Calculated properties

Compound	Symmetry	System	Theory	Result	observed
A15 Nb3Au	-	-	vdW-DF-C09	N(E) within ~0.2 eV of EF 1.446 states/eV per atom	-
anti-CdCl2-type Cs2O	-	at 4.5 GPa	HSE06@PBE	calculated Eg^dir 3.968 eV	Cs2O (R-3m) at ambient pressure: smallest direct gap = 2.2 eV (powder, 4.2 K, optical absorption)
wurtzite BeO	P63mc	-	LDA	volume per atom 6.7 Å³/atom	volume = 6.90 Å³/atom (diffraction)
gamma''-NbNi3	-	-	PBEsol	Debye temperature from elastic constants 476.3 K	-
AlB2-type HfB2	P6/mmm	-1.6% uniaxial strain along [0001]	PBEsol	N(E) within ~0.2 eV of EF 0.105 states/eV per atom; Drude ħω_p (rms average over x, y and z) 4.676 eV; Drude ħω_p (ab-plane component) 4.798 eV; unscreened plasma frequency along c 4.424 eV; ρ0λ averaged over transport directions 22.12 10⁻¹⁶ Ω m²; resistivity–mean free path product in the basal plane 20.84 10⁻¹⁶ Ω m²	-
Hf2TiN3	P-3m1	-	PBEsol	ρλ along the c-axis 8.550 10⁻¹⁶ Ω m²	-
rock-salt PbTe	Fm-3m	at 2 GPa	PET-OMAD-S (machine-learned potential)	bulk modulus K 52 GPa	PbTe (6-coordinated, Fm-3m) at ambient pressure: bulk modulus = 38.9 GPa
hcp Sc	-	-	MS2	N(E) within ~0.2 eV of EF 1.836 states/eV per atom; mean carrier speed at the Fermi energy 2.442 10⁵ m/s	-
periclase (MgO)	-	-	PBE	conduction-band effective mass 0.33 mₑ	-
TiMoC	P3m1	-	r2SCAN	density 6.875 g cm⁻³; mean nearest-neighbour distance 2.115 Å; unit cell dimension a 3.005 Å; unit cell dimension c 4.814 Å; average distance from the Mo site to its 3 nearest neighbors 2.124 Å	-
RuO2	P42/mnm	at 1.5 GPa	PBEsol	ρλ along the c-axis 11.24 10⁻¹⁶ Ω m²	-
antifluorite Li2O	-	-	r2SCAN	calculated VBM–CBM gap 5.74 eV	band gap = 8.0 eV